First-principles data

- Sc3RuCoAlGa3 (P-6, hexagonal): DFT-r2SCAN cell volume per atom 16 Å³/atom
- SrAuZn (Pnma): r2SCAN+D3(BJ) cell volume per atom 23 Å³/atom
- CaBiO2I (Cmcm, orthorhombic): DFT-HSE06 cell volume per atom 22 Å³/atom
- Heusler TiFe2Sn (Fm-3m): DFT-PBEsol cell volume per atom 13 Å³/atom [lab value: volume = 14.01 Å³/atom (diffraction)]